MS-PBEl gives CaB2Se4 (Cccm) an atomic volume of 22 Å³ per atom.
MS-B86bl gives GaHgIr2 (P4_2/mmc) an atomic volume of 15 Å³ per atom.
DFT-PBEsol predicts that SnNi2Nb (Fm-3m) has an atomic volume of 14 Å³ per atom. Measurements on it find a volume of 14.74 Å³/atom (diffraction).
DFT-r2SCAN predicts that thortveitite (Sc2Si2O7) (C2/m) (at 3 GPa) has an atomic volume of 11 Å³ per atom. As measured, Sc2Si2O7 (C2/m) at ambient pressure has a volume of 11.47 Å³/atom (diffraction).
PET-MAD-S 1.6 (machine-learned potential) gives ScHf3C2Te2 (P-3m1) (P-3m1 order with 17% unlike pairs) an atomic volume of 18 Å³ per atom.
r²SCAN+rVV10 predicts that Sn2NbS3Se3 (R3) (P = 2 GPa) has an atomic volume of 23 Å³ per atom.
DFT-r2SCAN gives AlGa2Fe5 (I4/mmm) (without spin polarization) an atomic volume of 11 Å³ per atom.
vdW-DF2 gives InCdRbI4Br2 (C2) ((001) biaxial strain, ε = +1.5%) (remark: doubtful: it relaxed to a cell whose proportions differ from the given one's by over 8%) an atomic volume of 45 Å³ per atom.